1. In2ZnCu2Se4S in Cm, #8: r2SCAN0 calculated band-gap energy 1.64 eV
2. (110)-oriented Zn4VTi surface in P4/mmm, #123, 5.8 Å thick film: HSE06 calculated band-gap energy 0.00 eV
3. RhPoAt in C2/m, #12: rVV10 calculated band-gap energy 0.00 eV
4. SnZn4SiGe2P8 in Cm, #8: PBEsol calculated band-gap energy 0.00 eV
5. ZnHgTe2 in Pmn21, #31: HSE06 calculated band-gap energy 0.86 eV
6. SrGaN in P4/nmm, (100) surface, 5.7 Å film: HSE06 calculated band-gap energy 0.65 eV
7. ZnAu2Mg in Immm, #71: r2SCAN calculated band-gap energy 0.00 eV
8. cesium lead bromide (CsPbBr3) in Cmcm, #63: HSE06 calculated band-gap energy 3.63 eV
9. (010)-oriented CdCu2GeSeTe3 surface in Cm, #8, 8.5 Å thick film: HSE06 calculated band-gap energy 1.56 eV
10. (101)-oriented Pd3Mn2 surface in I4/mmm, #139, 9.0 Å thick film: LDA (remark: not the ground state) calculated band-gap energy 0.00 eV
11. (100)-oriented GaCoGe surface in P4/nmm, #129, 3.9 Å thick film: PBEsol calculated band-gap energy 0.00 eV
12. (10-10)-oriented ZnMgSSe surface in P63mc, #186, 3.5 Å thick film: N12-SX calculated band-gap energy 3.90 eV
13. (11-20)-oriented TiHf3As4 surface in P3m1, #156, 7.4 Å thick film: HSE06 calculated band-gap energy 0.00 eV
14. strontium telluride (SrTe) in P63/mmc, #194: HSE06 calculated band-gap energy 2.63 eV [observed: SrTe (Fm-3m): smallest direct gap = 3.6 eV (optical spectroscopy)]
15. RuB in Immm, (010) surface, 4.9 Å film: vdW-DF3-opt2 calculated band-gap energy 0.00 eV
16. aluminum nitride (AlN) in P42/mnm, #136: HSE06 calculated band-gap energy 5.24 eV [observed: AlN (2H, P63mc): band gap = 6.2 eV (300 K)]
17. BiSb2GaSe6 in Cm, #8: BEEF-vdW calculated band-gap energy 0.48 eV
18. Mg2AlGa3Ge2N8 in Cm: PBEsol calculated band-gap energy 0.48 eV
19. (100)-oriented Zn3CaGe2 surface in C2/m, #12, 14.4 Å thick film: LDA calculated band-gap energy 0.00 eV
20. MgZn5Se4Te2 in P31m: HSE06 calculated band-gap energy 2.23 eV
21. InNbZr2, slab cut parallel to the (110) plane, ca. 12 Å thick, outermost indium exchanged for lead: PBEsol calculated band-gap energy 0.00 eV
22. Ti3ZrN4 in Pmmm, #47: r2SCAN calculated band-gap energy 0.00 eV
23. Mg2PbSiP4 in I-4: r2SCAN calculated band-gap energy 1.11 eV
24. (100)-oriented Ni2YSiP surface in I4mm, #107, 5.8 Å thick film: MS-B86bl calculated band-gap energy 0.00 eV